According to TASK, Ho2Sn2O7 in Fd-3m (remark: 4f levels left out) has a calculated Eg,dir^TASK − Eg,fund^TASK of 0.00 eV. According to full matrix elements in PBEsol, on HSE06's bands, Zn3BeTe4 in I-42m (carriers: both) has a full-matrix-element electron mobility of 540 cm2/V·s and a hole mobility calculated with full matrix elements of 160 cm2/V·s. According to r2SCAN+rVV10, the (130) facet of BaDyCuTe3 in Cmcm (remark: 4f levels left out) has a valence band maximum below the vacuum level of 4.25 eV. According to r2SCAN, with independent particles, Y4CdS2 in Cmcm has an extinction coefficient k of the film at 365 nm of 1.55 and a film refractive index at 365 nm of 1.88. According to HSE06, TiO(SO4) in Pnma has a calculated smallest valence-to-conduction band separation at the same k-point of 3.77 eV, a mass density of 2.78 g/cc and an energy relative to the most stable decomposition products of -44 meV atom⁻¹. In the lab, TiO(SO4) (orthorhombic, Pmn21) shows a density of 2.96 g/cm³. At the HSE06+D3 level, AlS in R3m (temperature: 300) shows a largest principal value of the lattice thermal conductivity tensor at 300 K (HSE06, phonon BTE) of 56.46 W/(m·K), a mean phonon thermal conductivity κph at 300 K for isotopically pure material (Boltzmann transport, HSE06) of 39.81 W/(m·K), a four-phonon scattering fraction for heat-carrying phonons at 300 K (BTE, HSE06) of 10.2 %, a κ-weighted median phonon MFP (HSE06, BTE, 300 K) of 104.6 nm, a BTE-calculated a-axis lattice thermal conductivity κL at T = 300 K at the HSE06 level of 56.46 W/(m·K) and a κL along b at 300 K (BTE, HSE06) of 56.46 W/(m·K). At the r2SCAN+rVV10 level, GaAlSb2 in P-4m2 shows a static dielectric constant κ of 13.6. At the r²SCAN level, Ba4ZnO in Cmcm shows a volume of 45.1 A^3/atom. At the r2SCAN+rVV10 level, In3SnI5 in P2_12_12_1 shows a calculated smallest valence-to-conduction band separation at the same k-point of 2.17 eV. At the Meep, on r2SCAN+rVV10 level, Cu3Au-type Zr3In (gap: HSE06) shows a two-pitch best-focus delta of the mask of 5.3 nm and a photomask dense-line image contrast of 97.1 %. At the the RPA on the bulk modulus (on r2SCAN's orbitals) level, Ti2InC MAX phase shows a RPA bulk modulus of 134 GPa. Measurements on Ti2InC (P63/mmc) find a bulk modulus of 148 GPa (MAX phase). At the r2SCAN+U+rVV10 level, Co10Ge3O16 in R-3m shows a volume of 10.2 A^3/atom. As measured, Co10Ge3O16 (R-3m) has a volume of 10.18 Å³/atom (295 K, diffraction). At the r²SCAN level, cubic SrTiO3 in Pm-3m shows a formation energy of -3.45 eV atom⁻¹. In the lab, SrTiO3 (Pm-3m) shows a formation enthalpy of -1672.4 kJ/mol (298 K). According to r2SCAN+U, Ni2TiO4 in Fd-3m has a volume of 10.4 A^3/atom. According to an index that was given by hand, Nb3Mo5 in Im-3m (gap: HSE06) (remark: with an index that was given by hand) has a two-pitch best-focus delta of the mask of 9.4 nm, a thickness giving an optical density (OD) of 3 at a wavelength of 193 nm of 36 nm, a photomask dense-line image contrast of 91.3 %, a film refractive index at 193 nm of 1.60 and an extinction coefficient k of the film at 193 nm of 2.95. At the r²SCAN level, BiCuOTe in P4/nmm shows a mass density of 8.84 g/cc, an energy relative to the most stable decomposition products of 24 meV atom⁻¹ and a cohesive energy (E_coh) of 3.42 eV atom⁻¹. At the HSE06 level, SrTeO4 in Pbcn shows a calculated smallest valence-to-conduction band separation at the same k-point of 4.38 eV. At the r2SCAN+rVV10, averaged at 300 K level, Sn2Sb2Te4S in P-3m1 shows a ⟨mh*⟩ of 0.10 m_0. According to r2SCAN+rVV10, Cu2ZnSiTe3S in Cm has a max. principal κL (300 K, BTE, r2SCAN) of 6.80 W/(m·K). At the r²SCAN level, Sc2CBi in P63/mmc shows a mass density of 6.86 g/cc, an energy relative to the most stable decomposition products of -41 meV atom⁻¹, a cohesive energy (E_coh) of 5.27 eV atom⁻¹ and an electronic density of states at the Fermi level N(EF) of 0.28 per eV per atom. According to r²SCAN, NaTi2N3 in P-3m1 has a mass density of 4.20 g/cc and a cohesive energy (E_coh) of 5.64 eV atom⁻¹. At the r²SCAN level, Mn6Ga2C in P4/mmm shows a magnetic moment per atom of 0.55 μ_B/atom. At the phonons alone in r2SCAN, at 300 K level, HfZr5N5 in C2/m shows an electronic mean free path ℓ at T = 300 K calculated with r²SCAN of 4.2 nm. According to Boltzmann equation in r2SCAN+rVV10, Bi4Te5S in Cm has a relative coherence contribution to the lattice thermal conductivity at 300 K (BTE, r2SCAN) of 11.65 %, a ratio of largest to smallest principal lattice thermal conductivity at 300 K from the phonon Boltzmann equation at the r²SCAN level of 3.24, a smallest eigenvalue of the κL tensor at 300 K (r2SCAN-BTE) of 0.44 W/(m·K), a r2SCAN Boltzmann-equation mean phonon linewidth relative to frequency at 300 K of 3.49 % and an orientation-averaged phonon thermal conductivity at 300 K from r²SCAN Boltzmann transport calculations of 1.07 W/(m·K). At the r2SCAN, harmonic level, Sc3GeN2 in P6_3/mmc (at: M) shows a lowest zone-centre optical mode frequency calculated with r2SCAN (negative if imaginary) of 77 cm-1, a r2SCAN wavenumber of the highest optical mode at Γ excluding the non-analytical term of 560 cm-1, a r2SCAN minimum phonon frequency ω_min over cell-doubling modes (< 0 if imaginary) of 42 cm-1, a phonon ω_min (r2SCAN, negative if imaginary, else 0) of 0 cm-1, a highest frequency in the r²SCAN phonon dispersion of 572 cm-1 and a r²SCAN mean phonon frequency of 316 cm-1. At the r²SCAN level, K2SbO2(PO4) in Pnma (window: 50 80) shows a wavenumber of the most intense infrared band in the 50–80 cm⁻¹ region of 60 cm-1, an IR intensity of the strongest mode between 50 and 80 cm⁻¹ of 27 km/mol per formula unit, a summed intensity of all IR-active modes within 50–80 cm⁻¹ per unit volume of 0.19 km/mol per Å³, a fraction of the full-spectrum IR intensity in the strongest line between 50 and 80 cm⁻¹ of 1 % and a maximum phonon frequency ω_max at the Gamma point (no NAC) of 1212 cm-1. According to r²SCAN, MgInCrS4 in Imma has a mass density of 3.67 g/cc, an energy relative to the most stable decomposition products of 24 meV atom⁻¹ and a cohesive energy (E_coh) of 3.90 eV atom⁻¹. At the r2SCAN+rVV10 level, BaSb2O6 in P-31m shows a volume of 15.6 A^3/atom. Measurements on BaSb2O6 (P-31m) find a volume of 15.59 Å³/atom (294 K, diffraction). According to HSE06, NaAsS2 in P2_1/c has a calculated band gap of 2.07 eV. In experiments on it, the band gap is 2.23 eV. According to r2SCANh, langasite-type Sr3Ga3TaSi2O14 has a calculated smallest valence-to-conduction band separation at the same k-point of 5.73 eV, a mass density of 5.14 g/cc and an energy relative to the most stable decomposition products of -20 meV atom⁻¹. When it is measured, the density is 5.12 g/cm³ (langasite type, single crystal, 298 K). At the r2SCAN+rVV10 level, Sr2RhO3 in Immm shows a magnetic moment per atom of 0.00 μ_B/atom. According to PBEsol, LiY3Te4 in I4/mmm has a shear modulus μ of 31 GPa and a Young's modulus of 79 GPa.